Computed values

We ran PBE on SnHfGe2 (space group R3m) and found that its unit-cell edge length a is 4.346 Å and its unit cell dimension c is 21.64 Å.
We ran PBE on SrGaSnH (space group P3m1) and found that its unit-cell edge length a is 4.483 Å and its unit cell dimension c is 5.185 Å. In the lab, it shows a = 4.483, c = 5.191 Å (diffraction).
We ran r2SCAN on Li substituting for Mg (site 2 of 2) in Mg2CdZn3O6 (space group Cm) (1 in 6) and found that its unit-cell edge length a is 11.95 Å, its unit-cell edge length b is 3.287 Å, its unit cell dimension c is 7.804 Å, its mean dopant-site bond length (CN = 4) is 1.981 Å and its ΔV/V (per-atom volumes) is -0.914 %.
When Zr2RuC (space group P63/mmc) is calculated with r2SCAN, the unit-cell edge length a is 3.255 Å and the unit cell dimension c is 13.62 Å.
We ran PBE on breithauptite (NiSb) and found that its unit-cell edge length a is 3.974 Å and its unit cell dimension c is 5.164 Å. Experiment gives it a = 3.942, c = 5.155 Å (breithauptite, niccolite type, 298 K, X-ray diffraction).
We ran PBE on N substituting for O (next to 3 Cd and 3 Mg) in Mg2CdO3 (space group P-3m1) (1 in 12) and found that its unit-cell edge length a is 3.117 Å, its unit cell dimension c is 7.852 Å, its mean dopant-site bond length (CN = 6) is 2.263 Å and its ΔV/V (per-atom volumes) is 0.722 %.
When chlorine on the selenium site in SiSe2 (space group Ibam) (25% Cl-doped) is calculated with PBE+D3(BJ), the unit-cell edge length a is 5.650 Å, the unit-cell edge length b is 9.736 Å, the unit cell dimension c is 6.348 Å, the mean dopant-site bond length (CN = 2) is 2.661 Å and the ΔV/V (per-atom volumes) is 5.420 %.
We ran PBEsol on HfTiO4 (space group C2/m) and found that its unit-cell edge length a is 10.75 Å, its unit-cell edge length b is 3.878 Å, its unit cell dimension c is 7.740 Å, its density is 6.408 g/cm^3, its average nearest-neighbor distance is 1.960 Å and its conventional unit-cell parameter β is 111.1 °. In experiments on HfTiO4 (Pbcn), the density is 7.21 g/cm³.
When N substituting for O (next to 1 Ir and 2 Pt) in IrPtO4 (space group Cmmm) (1 in 16) is calculated with PBEsol, the unit-cell edge length a is 6.378 Å, the unit-cell edge length b is 6.364 Å, the unit cell dimension c is 3.175 Å, the mean dopant-site bond length (CN = 3) is 1.943 Å and the ΔV/V (per-atom volumes) is -0.223 %.
We ran PBE on ScN (space group I4/mmm) (under -3% of biaxial strain in the (001) plane) and found that its unit-cell edge length a is 3.094 Å and its unit cell dimension c is 4.601 Å.
When sulfur on the selenium site in ThOSe (space group P4/nmm) (1-in-8 replacement) is calculated with r2SCAN, the unit-cell edge length a is 4.030 Å, the unit cell dimension c is 7.043 Å, the mean dopant-site bond length (CN = 13) is 3.241 Å and the ΔV/V (per-atom volumes) is -0.817 %.
We ran PBE on δ-WN (space group P-6m2) and found that its unit-cell edge length a is 2.866 Å, its unit cell dimension c is 2.905 Å, its density is 15.89 g/cm^3, its average nearest-neighbor distance is 2.202 Å and its shortest interatomic contact is 2.202 Å. Experiment gives it a = 2.893, c = 2.826 Å (delta, hexagonal) and a density of 15940 kg/m³ (hexagonal).
When antimony on the mercury site in cinnabar HgTe (1-in-12 replacement) is calculated with PBE, the unit-cell edge length a is 4.663 Å, the unit cell dimension c is 10.68 Å, the mean dopant-site bond length (CN = 2) is 2.959 Å and the ΔV/V (per-atom volumes) is -1.980 %.
When HfFe2 (space group Fd-3m) is calculated with PBEsol, the unit-cell edge length a is 6.884 Å. When it is measured, a = 7.028 Å (C15, 298 K).
We ran PBE on rock-salt CaSe (space group Fm-3m) and found that its unit-cell edge length a is 5.964 Å. In the lab, it shows a = 5.91 Å (rocksalt).
We ran r2SCAN on zinc on the aluminum site in IrCuAl4 (space group I422) (1-in-16 replacement) and found that its unit-cell edge length a is 6.009 Å, its unit cell dimension c is 4.986 Å, its mean dopant-site bond length (CN = 15) is 2.954 Å and its ΔV/V (per-atom volumes) is 0.004 %.